Simulation summary

Crystal & Symmetry & System & Method & Remark & Result & experiment \\
\hline
WO3 & Pm-3m & neutral O vacancy, 32-atom cell, O-rich & DFT (PBEsol) & - & E_form 3.53 eV & - \\
indium gallium aluminum phosphide (In3Ga2AlP6) & P1 & In-site Cd (site 1 of 2), 1 of 9 replaced & DFT (PBE) & doubtful: it includes the strain energy of another functional's geometry & substitution energy E_sub 1.03 eV & - \\
intermetallic FeIrAl2 & Fm-3m & - & DFT (PBE) & - & largest atomic spin magnetic moment 0.296 μB & - \\
SnGeSi4N8 & Pm & - & HSE06@PBE & - & calculated largest gap near EF 4.079 eV; calculated occupied-unoccupied gap 4.079 eV & - \\
selenium (Se) & P3_121 & - & r²SCAN+D3(BJ)-ATM & doubtful: it relaxed to a cell whose proportions differ from the given one's by over 8% & volume per atom 27.5 Å³ per atom & volume = 27.10 Å³/atom (diffraction) \\
barium zirconium lead oxide (Ba2ZrPbO6) & Fm-3m & - & HSE06@PBE & - & calculated largest gap near EF 4.040 eV; calculated occupied-unoccupied gap 4.040 eV & - \\
hafnium carbide (Hf8C5) & R-3m & - & MACE-MPA-0 (machine-learned potential) & - & volume per atom 15.2 Å³ per atom & - \\
aluminum tantalate (AlTaO4) & C2/m & - & r2SCAN meta-GGA & - & calculated Eg^dir 4.912 eV & - \\